DFT results

PBEsol predicts that Ti2GaP in No. 63 (using the Zr2GaP cell parameters) has a density of states within about 0.2 eV of the Fermi level of 0.736 states/eV per atom.

r2SCAN gives SrZrAs2O8 in No. 12 (at 8 GPa) a longest distance from Zr to its first shell of neighbours of 2.093 Å and a change in volume of -12.85 %.

r2SCAN gives FrRuCl4F2 in No. 2 (remark: not the ground state) a volume of 26.2 Å³/atom.

PBEsol gives Cr2Zn in No. 139 (remark: not the ground state; doubtful: the cell is unstable against strain in DFT) an elastic constant C11 of 329.7 GPa, an elastic constant C12 of 163.4 GPa, an elastic constant C13 of 131.4 GPa, an elastic constant C33 of 238.4 GPa and an elastic constant C44 of -234.0 GPa.

r2SCAN gives PtPd6Cu in No. 225 a calculated band gap of 0.00 eV.

PBEsol predicts that PbSi4C2Ge3 in No. 44 has a density of states within about 0.2 eV of the Fermi level of 0.142 states/eV per atom, a shear modulus (Hill average) of 45.77 GPa, a Young's modulus (Hill average) of 117.2 GPa, a Poisson's ratio (Hill average) of 0.281, a longitudinal speed of sound in a polycrystal of 5.363 km/s and a transverse speed of sound in a polycrystal of 2.962 km/s.

HSE06 predicts that Hg4CdS5 in No. 119 has a calculated smallest direct gap of 0.676 eV and a hole mass (harmonic mean over directions) of 0.175 m_e.

r²SCAN+rVV10 predicts that MnGa2S4 in P-3m1 (remark: not the ground state) has a lowest optical phonon at the zone centre (negative if imaginary) of 42.28 cm⁻¹.

HSE06 gives GaAlN2 in R-3m a calculated smallest direct gap of 4.286 eV.

r2SCAN predicts that Mg3HgO4 in No. 156 has a lowest optical phonon at the zone centre (negative if imaginary) of 26.08 cm⁻¹, a mean lattice thermal conductivity at 300 K of 8.338 W/(m K), a lattice thermal conductivity across the c axis at 300 K of 12.13 W/(m K), a lattice thermal conductivity along the c axis at 300 K of 0.748 W/(m K) and a mean lattice thermal conductivity at 300 K with a single isotope of each element of 8.605 W/(m K).

PBEsol gives TaSn in No. 139 (using the VSn cell parameters) a density of states within about 0.2 eV of the Fermi level of 0.796 states/eV per atom, a mean Fermi velocity of 3.979 10⁵ m/s, a Drude plasma energy (mean over directions) of 4.803 eV, a Drude plasma energy (in the basal plane) of 5.449 eV, a Drude plasma energy (along c) of 3.133 eV and a resistivity times mean free path, ρλ (mean over directions) of 9.919 10⁻¹⁶ Ω m².

optB88-vdW gives WPt2Co in No. 65 a net moment of 0.55 μB/atom.

HSE06 gives Bi2Se3 in R-3c a volume of 31.3 Å³/atom. Measurements on Bi2Se3 (R-3m) find a volume of 28.38 Å³/atom (diffraction).

HISS predicts that delafossite CuFeO2 in R-3m has a calculated band gap of 2.33 eV. In the lab, it shows a band gap of 1.5 eV (delafossite).

PBEsol gives MgSc2Cd in Fm-3m (on the lattice of MgSc2In) a phonon-limited resistivity at 300 K of 41.0 μΩ cm.

PBEsol predicts that ZrTiGe2Te2 in No. 99 has a volume of 19.9 Å³/atom.

PBEsol gives Ti3Ir in No. 225 a lowest optical phonon at the zone centre (negative if imaginary) of 176.8 cm⁻¹.

r2SCAN predicts that CdHg4S2Se3 in No. 44 has an energy of formation of -0.34 eV/atom.

GW (G0W0@r²SCAN) gives InAl2GaAs2Sb2 in No. 6 (+1.5% (010) biaxial strain, out-of-plane dimension fixed) a calculated band gap of 0.73 eV.

LDA predicts that RhCu2Al4 in No. 65 has a density of states within about 0.2 eV of the Fermi level of 0.244 states/eV per atom, a shear modulus (Hill average) of 87.78 GPa, a Young's modulus (Hill average) of 219.6 GPa, a Poisson's ratio (Hill average) of 0.251, a longitudinal speed of sound in a polycrystal of 6.755 km/s and a transverse speed of sound in a polycrystal of 3.897 km/s.

r2SCAN gives AlIn3Sb4 in P-43m an energy of formation of -0.24 eV/atom.

HSE06 gives SiSn in Imm2 a calculated band gap of 0.41 eV.

r2SCAN gives MoNb2N3 in No. 194 a density of 8.576 g/cm³, a mean distance to the nearest neighbour of 2.186 Å, a lattice constant a of 2.948 Å, a lattice constant c of 16.66 Å and a mean distance from the Mo site to its 6 nearest neighbours of 2.169 Å.

HSE06 gives MnZnSn in No. 129 (using the MnZnGe cell parameters) a lowest optical phonon at the zone centre (negative if imaginary) of 81.91 cm⁻¹.